First-principles data

Experimentally, Ag3Ba4Ge20 (Pm-3n) has a volume of 23.59 Å³/atom (diffraction). When cubic Ag₃Ba₄Ge₂₀ in Pm3̄n is calculated with r²SCAN0, the atomic volume is 23.5 Å³/atom. When monoclinic CASN in Cc is calculated with HSEsol, the ΔH_f is -1.50 eV per atom. As measured, GdAlO3 (Pnma) has a bulk modulus of 203 GPa (perovskite, adiabatic aggregate value). We ran RPA on gadolinium aluminate perovskite in Pnma (geometry: r2SCAN) and found that its bulk modulus K is 202 GPa. In experiments on Sc2O3 (Ia-3), the band gap is 5.7 eV. When bixbyite scandium oxide (geometry: r2SCAN) is calculated with r²SCANh, the calculated energy gap is 5.38 eV.